compound & space group & case & functional & formation energy from the elements [eV/atom] & lab value \\
\hline
rhodium dioxide & Pbcn, orthorhombic & - & r²SCAN+rVV10 & -0.96 & RhO2 (P42/mnm): formation enthalpy = -245 kJ/mol (extrapolated from measurements at 850 to 1,050 K, at 298 K, from a solid-state electrochemical cell's emf) \\
AuLi2TaTe4 & P-42m, tetragonal & - & r²SCAN & -0.62 & - \\
B2FeNi & P21/m, monoclinic & - & r²SCAN & -0.24 & - \\
Cs2InAlSe4 & C2/c & - & r²SCAN & -1.27 & - \\
As4BrRb3Zn4 & Amm2, orthorhombic & - & r²SCAN & -0.65 & - \\
Au2Dy2In & P4/mbm, tetragonal & - & r²SCAN & -0.93 & - \\
CuMg2Se6 & Pnnm & - & r²SCAN+rVV10 & -0.64 & - \\
Co2Na2PtTe6 & P-31m, trigonal & - & r²SCAN & -0.44 & - \\
Au2Li3Sn2 & P-4m2, tetragonal & - & r²SCAN & -0.50 & - \\
AlAs4CuGeSi & I-4, tetragonal & - & HSE & -0.23 & - \\
Ca2Cs & P63/mmc, hexagonal & - & r²SCAN & 0.18 & - \\
yttrium sesquitelluride & Pnma, orthorhombic & non-spin-polarized & vdW-DF3-opt2 & -1.45 & - \\